Computed values

Formula; Symmetry; Functional; Result; experiment
zircon-type erbium vanadate; -; r²SCAN; "isotropic shear modulus 57.5 GPa; isotropic Young's modulus 153 GPa; isotropic Poisson's ratio 0.330; elastic constant C11 274 GPa; elastic constant C12 54.9 GPa; elastic constant C13 93.5 GPa"; C11 = 256.6 GPa (Brillouin scattering), C12 = 53 GPa (Brillouin scattering), C13 = 79 GPa (Brillouin scattering)
hafnium tin carbide MAX phase; -; revPBE+D3; "isotropic shear modulus 98.2 GPa; isotropic Young's modulus 242 GPa; isotropic Poisson's ratio 0.234; elastic constant C11 269 GPa; elastic constant C12 67.6 GPa; elastic constant C13 108 GPa"; Young's modulus = 237 GPa
L12-ordered Pt₃Co; -; r²SCANh; "isotropic shear modulus 94.5 GPa; isotropic Young's modulus 250 GPa; isotropic Poisson's ratio 0.326; elastic constant C11 329 GPa; elastic constant C12 195 GPa; elastic constant C13 195 GPa"; C11 = 297 GPa (L12 ordered (Cu3Au type), single crystal, 300 K, inelastic neutron scattering)
AlNb₂C MAX phase; -; r²SCAN0; "isotropic shear modulus 112 GPa; isotropic Young's modulus 281 GPa; isotropic Poisson's ratio 0.255; elastic constant C11 308 GPa; elastic constant C12 135 GPa; elastic constant C13 126 GPa"; shear modulus = 117 GPa, Young's modulus = 286 GPa, Poisson's ratio = 0.21 (polycrystal, ultrasonic speeds of sound)
Si2ON2; Cmc21; r²SCAN+rVV10; "isotropic shear modulus 101 GPa; isotropic Young's modulus 239 GPa; isotropic Poisson's ratio 0.185; elastic constant C11 310 GPa; elastic constant C12 67.4 GPa; elastic constant C13 45.4 GPa"; shear modulus = 92 GPa (ceramic, hot-pressed), Young's modulus = 216.5 GPa (polycrystal, 100% dense, ultrasonic pulse-echo overlap and resonance), Poisson's ratio = 0.2 (ceramic, extrapolated to zero porosity, MgO additive, ultrasonic phase comparison)
K2SO4; Pnma; revTPSS; "isotropic shear modulus 13.5 GPa; isotropic Young's modulus 34.5 GPa; isotropic Poisson's ratio 0.278; elastic constant C11 45.9 GPa; elastic constant C12 17.8 GPa; elastic constant C13 16.4 GPa"; shear modulus = 17.4 GPa, Young's modulus = 44.1 GPa, Poisson's ratio = 0.27
titanium nickel oxide Ti₄Ni₂O; #227; rev-vdW-DF2; "isotropic shear modulus 67.1 GPa; isotropic Young's modulus 179 GPa; isotropic Poisson's ratio 0.332; elastic constant C11 267 GPa; elastic constant C12 132 GPa; elastic constant C13 132 GPa"; Ti4Ni2O (phase not stated): Young's modulus = 261.9 GPa (reaction phase in brazed joint, nanoindentation)
Ag; Fm-3m; optB86b-vdW; "isotropic shear modulus 31.5 GPa; isotropic Young's modulus 86.0 GPa; isotropic Poisson's ratio 0.366; elastic constant C11 129 GPa; elastic constant C12 95.9 GPa; elastic constant C13 95.9 GPa"; shear modulus = 28 GPa (fcc), Young's modulus = 75.8 GPa (fcc), Poisson's ratio = 0.37 (fcc, 298 K), C11 = 124 GPa (single crystal, 300 K), C12 = 93 GPa (cubic, single crystal, 298 K, adiabatic)
B2 YMg; Pm-3m; PBE0; "isotropic shear modulus 28.0 GPa; isotropic Young's modulus 69.6 GPa; isotropic Poisson's ratio 0.243; elastic constant C11 62.3 GPa; elastic constant C12 36.5 GPa; elastic constant C13 36.5 GPa"; shear modulus = 26.8 GPa (Voigt average from measured stiffnesses), C11 = 53.3 GPa, C12 = 36.4 GPa
trimanganese tetroxide; #141; vdW-DF3-opt2; "isotropic shear modulus 42.2 GPa; isotropic Young's modulus 114 GPa; isotropic Poisson's ratio 0.356; elastic constant C11 241 GPa; elastic constant C12 95.7 GPa; elastic constant C13 99.5 GPa"; -
hcp Co; P63/mmc; rVV10; "isotropic shear modulus 104 GPa; isotropic Young's modulus 269 GPa; isotropic Poisson's ratio 0.293; elastic constant C11 364 GPa; elastic constant C12 174 GPa; elastic constant C13 116 GPa"; shear modulus = 76.532 GPa, Young's modulus = 211 GPa (modulus in tension), Poisson's ratio = 0.32 (α (hexagonal)), C11 = 307 GPa (hcp, 298 K), C12 = 165 GPa (hcp, single crystal, 298 K, adiabatic), C13 = 103 GPa (hcp)
zincochromite (zinc chromite); -; vdW-DF2; "isotropic shear modulus 68.6 GPa; isotropic Young's modulus 180 GPa; isotropic Poisson's ratio 0.313; elastic constant C11 235 GPa; elastic constant C12 123 GPa; elastic constant C13 123 GPa"; -
tetragonal tungsten monoboride; -; optB88-vdW; "isotropic shear modulus 190 GPa; isotropic Young's modulus 480 GPa; isotropic Poisson's ratio 0.264; elastic constant C11 542 GPa; elastic constant C12 236 GPa; elastic constant C13 235 GPa"; WB (β, orthorhombic Bf CrB-type, Cmcm): Young's modulus = 608 GPa
ω-tungsten diboride; -; LDA; "isotropic shear modulus 243 GPa; isotropic Young's modulus 592 GPa; isotropic Poisson's ratio 0.219; elastic constant C11 636 GPa; elastic constant C12 161 GPa; elastic constant C13 209 GPa"; -
inverse spinel magnesium thioindate; #74; r²SCAN; "isotropic shear modulus 29.2 GPa; isotropic Young's modulus 77.4 GPa; isotropic Poisson's ratio 0.327"; -
zinc aluminate spinel; #227; revPBE; "isotropic shear modulus 97.5 GPa; isotropic Young's modulus 247 GPa; isotropic Poisson's ratio 0.269; elastic constant C11 261 GPa; elastic constant C12 138 GPa; elastic constant C13 138 GPa"; shear modulus = 95.1 GPa (gahnite, Voigt-Reuss-Hill average, Brillouin scattering), Young's modulus = 242 GPa (spinel, ceramic, fully dense), C11 = 295 GPa (spinel, single crystal, 298 K, Brillouin scattering), C12 = 163 GPa (spinel, single crystal, 298 K, Brillouin scattering)
scheelite-type calcium molybdenum oxide; #88; PBE+U; "isotropic shear modulus 33.9 GPa; isotropic Young's modulus 87.9 GPa; isotropic Poisson's ratio 0.298; elastic constant C11 129 GPa; elastic constant C12 51.9 GPa; elastic constant C13 45.8 GPa"; shear modulus = 40 GPa (tetragonal, single crystal, 298 K, Hill average of single-crystal constants, adiabatic, ultrasonic pulse), Young's modulus = 103 GPa, Poisson's ratio = 0.291 (293 K, Hill average from single-crystal elastic constants), C11 = 145 GPa (tetragonal 4/m, single crystal), C12 = 65 GPa (powellite, single crystal, 298 K), C13 = 44.8 GPa (single crystal, 293 K)
manganese tetraboride; #14; MS2; "isotropic shear modulus 268 GPa; isotropic Young's modulus 610 GPa; isotropic Poisson's ratio 0.138; elastic constant C11 538 GPa; elastic constant C12 89.2 GPa; elastic constant C13 106 GPa"; -
Ce-Co-In compound CeCoIn₅; #123; PBEsol; "isotropic shear modulus 45.9 GPa; isotropic Young's modulus 115 GPa; isotropic Poisson's ratio 0.255; elastic constant C11 141 GPa; elastic constant C12 42.8 GPa; elastic constant C13 49.4 GPa"; -
δ′-Al₃Li; -; PBE0; "isotropic shear modulus 40.9 GPa; isotropic Young's modulus 102 GPa; isotropic Poisson's ratio 0.253; elastic constant C11 151 GPa; elastic constant C12 28.3 GPa; elastic constant C13 28.3 GPa"; -
infinite-layer NiLaO₂; -; HSE06+D3; "isotropic shear modulus 80.6 GPa; isotropic Young's modulus 209 GPa; isotropic Poisson's ratio 0.294; elastic constant C11 359 GPa; elastic constant C12 142 GPa; elastic constant C13 65.7 GPa"; -
iron vanadium oxide FeV₂O₄; #227; r²SCAN+rVV10; "isotropic shear modulus 65.8 GPa; isotropic Young's modulus 179 GPa; isotropic Poisson's ratio 0.356; elastic constant C11 288 GPa; elastic constant C12 167 GPa; elastic constant C13 167 GPa"; -
orthorhombic aluminium tungstate; -; PBE+U; "isotropic shear modulus 39.7 GPa; isotropic Young's modulus 98.1 GPa; isotropic Poisson's ratio 0.236; elastic constant C11 91.4 GPa; elastic constant C12 25.1 GPa; elastic constant C13 27.2 GPa"; -
cadmium monoantimonide; #61; MS2; "isotropic shear modulus 19.9 GPa; isotropic Young's modulus 52.4 GPa; isotropic Poisson's ratio 0.317; elastic constant C11 72.4 GPa; elastic constant C12 36.3 GPa; elastic constant C13 29.8 GPa"; -
Ti2GeC MAX phase; P63/mmc; MS2; "isotropic shear modulus 119 GPa; isotropic Young's modulus 289 GPa; isotropic Poisson's ratio 0.217; elastic constant C11 314 GPa; elastic constant C12 81.9 GPa; elastic constant C13 106 GPa"; -
cubic perovskite rubidium calcium trifluoride; -; PBEsol; "isotropic shear modulus 28.2 GPa; isotropic Young's modulus 71.8 GPa; isotropic Poisson's ratio 0.273; elastic constant C11 115 GPa; elastic constant C12 21.7 GPa; elastic constant C13 21.7 GPa"; shear modulus = 27.28 GPa (cubic perovskite, 298 K, Hill average of measured single-crystal elastic constants, ultrasonic pulse), Poisson's ratio = 0.27 (cubic perovskite, 298 K, Hill average of measured single-crystal elastic constants, ultrasonic pulse)
wolframite-type manganese(II) tungstate; -; r²SCAN0; "isotropic shear modulus 55.6 GPa; isotropic Young's modulus 148 GPa; isotropic Poisson's ratio 0.333; elastic constant C11 223 GPa; elastic constant C12 103 GPa; elastic constant C13 118 GPa"; -
γ'-molybdenum monocarbide; -; r²SCAN; "isotropic shear modulus 141 GPa; isotropic Young's modulus 372 GPa; isotropic Poisson's ratio 0.322; elastic constant C11 537 GPa; elastic constant C12 166 GPa; elastic constant C13 315 GPa"; MoC (hexagonal): Poisson's ratio = 0.204
tungsten tetraboride; #194; LDA; "isotropic shear modulus 230 GPa; isotropic Young's modulus 557 GPa; isotropic Poisson's ratio 0.210; elastic constant C11 593 GPa; elastic constant C12 138 GPa; elastic constant C13 113 GPa"; -
filled skutterudite Fe₄PrP₁₂; -; PBEsol; "isotropic shear modulus 126 GPa; isotropic Young's modulus 304 GPa; isotropic Poisson's ratio 0.209; elastic constant C11 355 GPa; elastic constant C12 83.9 GPa; elastic constant C13 83.9 GPa"; -
monoclinic gallia; -; vdW-DF3-opt2; "isotropic shear modulus 71.0 GPa; isotropic Young's modulus 186 GPa; isotropic Poisson's ratio 0.309; elastic constant C11 216 GPa; elastic constant C12 112 GPa; elastic constant C13 124 GPa"; shear modulus = 88 GPa (β, single crystal), Young's modulus = 261 GPa (β, single crystal, thin suspended crystal, nanomechanical resonator), Poisson's ratio = 0.31 (single crystal, resonant ultrasound spectroscopy)
AlNb₄C₃ MAX phase; -; B3LYP; "isotropic shear modulus 150 GPa; isotropic Young's modulus 366 GPa; isotropic Poisson's ratio 0.221; elastic constant C11 436 GPa; elastic constant C12 118 GPa; elastic constant C13 132 GPa"; shear modulus = 127 GPa, Young's modulus = 306 GPa, Poisson's ratio = 0.2 (413 MAX phase)